Compound	Space group	System	experimental value	Theory	Remark	Result
In5BN6	R3	-	-	MACE-MPA-0 (machine-learned potential)	-	frequency of the lowest Γ-point optical mode (negative values denote imaginary frequencies) 83.52 cm-1
Y2ZrO5	C2/c	-	-	DFT-PBE	-	average volume per atom 15 Å³ per atom
Cd2SSe	R-3m	-	-	PW91	-	formation energy per atom -0.6 eV atom⁻¹
Sc2InGaO6	P-3m1	+2% biaxial strain in the (0001) plane	-	DFT (LDA)	-	average volume per atom 12 Å³ per atom
Sn2Ge2SeSTe2	Pm	-	-	HSEsol	-	calculated E_g^dir 0.985 eV
Li2CO3	C2/c	-	optical gap 7.5 eV (roughly, between 7.1 and 7.6 eV by the onset's assumed shape, at 295 K, by reflection electron energy loss spectroscopy)	DFT-PBE	-	calculated E_g^dir 5.217 eV
Pb2LaTaO6	C2/m	-	-	TPSS	doubtful: it includes the strain energy of another functional's geometry	formation energy per atom -2.3 eV atom⁻¹
La3Fe2Ga7	Cmmm	-	-	DFT-PBE	-	average volume per atom 21 Å³ per atom
TiSiS4	P-4m2	-	-	DFT (LDA)	without LO-TO splitting	top zone-centre optical mode 625 cm-1
Sn5MgO6	P4mm	+1.6% biaxial strain in the (001) plane, other dimensions held	-	r2SCAN+D3(BJ)	-	calculated band gap 0.9 eV
MnPTe3	-	freestanding sheet, -1.5% biaxial strain in its plane	-	DFT-PBEsol	-	net magnetization 0.3 μB per atom
Tl2CoVF7	Imma	-	-	DFT-r2SCAN	-	calculated gap between occupied and unoccupied bands at the sampled k-points (may overestimate the band gap, reported as 0 below 0.1 eV) 0.97 eV